Task: estimate the PBE result for Cd₂SeTe (R3m, No. 160).
Answer: volume 32.7 Å³/atom

In the lab, Au2Bi (Fd-3m) at ambient pressure shows a volume of 20.87 Å³/atom (diffraction).
Q: What does LDA give for maldonite (Au₂Bi) (at 4 GPa)?
A: The volume is 20.0 Å³/atom.

As measured, Li (Fm-3m) has a volume of 21.35 Å³/atom (diffraction).
Q: What does PBE give for face-centered cubic Li?
A: The volume is 20.3 Å³/atom.

When Pd2Si (P-62m) is measured, the volume is 13.94 Å³/atom (diffraction).
Q: What does PBEsol give for Pd2Si (Fm-3m)?
A: The volume is 15.1 Å³/atom.

Q: What does revTPSS give for In₂PAs (P-4m2, No. 115)?
A: The volume is 27.3 Å³/atom.

Q: What does PBE give for antifluorite Rb₂Te (Fm-3m, No. 225)?
A: The volume is 53.0 Å³/atom.

As measured, unstrained SrO (Fm-3m) has a volume of 17.18 Å³/atom (diffraction).
Task: estimate the LDA result for rock-salt SrO (+2.25% equibiaxial strain in (001)).
Answer: volume 16.9 Å³/atom

In the lab, unstrained ScB2 (P6/mmm) shows a volume of 10.08 Å³/atom (diffraction).
Task: estimate the CHGNet 0.3.0 (machine-learned potential) result for AlB2-type ScB₂ (P6/mmm, No. 191) (+1.6% equibiaxial strain in (10-10)).
Answer: volume 10.3 Å³/atom